MACE-MPA-0+D3(BJ) (machine-learned potential) gives Pb2HfTiO6 (Pmm2) a volume of 14 Å³ per atom.

CHGNet 0.3.0 (machine-learned potential) gives K2NiF4-type Ba2ZrO4 a volume of 18 Å³ per atom. Experiment gives it a volume of 17.16 Å³/atom (diffraction).

MEAM (force field) predicts that zinc-blende aluminum nitride has a volume of 10 Å³ per atom. As measured, AlN (P63mc) has a volume of 10.43 Å³/atom (diffraction).

PET-MAD-S 1.6 (machine-learned potential) gives Mg3F2Br4 (I4/mmm) (-1.2% isotropic strain within the (001) plane) a volume of 25 Å³ per atom.

PET-OMAD-S+D3(BJ) (machine-learned potential) predicts that H2SeO3 (P1) has a volume of 11 Å³ per atom.

rigid-ion Morse (force field) gives GeSi2O6 (C2) (+2.4% isotropic strain within the (001) plane) a volume of 14 Å³ per atom.

PBEsol gives KSnAs (P63mc) a volume of 31 Å³ per atom. Experimentally, it has a volume of 31.21 Å³/atom (diffraction).

PBE+SOC predicts that indium nitride (P6_3/mmc) has a volume of 14 Å³ per atom. In experiments on InN (P63mc), the volume is 15.39 Å³/atom (diffraction).

PET-OMat-S+D3(BJ) (machine-learned potential) gives Ga3AlIn2N6 (P31m) (+1.5% strain applied along the [1-100] axis) a volume of 13 Å³ per atom.

AIREBO (force field) gives diamond (carbon) (+2% isotropic strain within the (110) plane) a volume of 6 Å³ per atom. In the lab, unstrained C (Fd-3m) shows a volume of 5.67 Å³/atom (323 K, diffraction).

rev-vdW-DF2 predicts that Ru3Ni (Pmmm) (under 2.5 GPa) has a volume of 13 Å³ per atom.

revPBE gives PbGeCSi (R3m) (at 8 GPa) a volume of 17 Å³ per atom.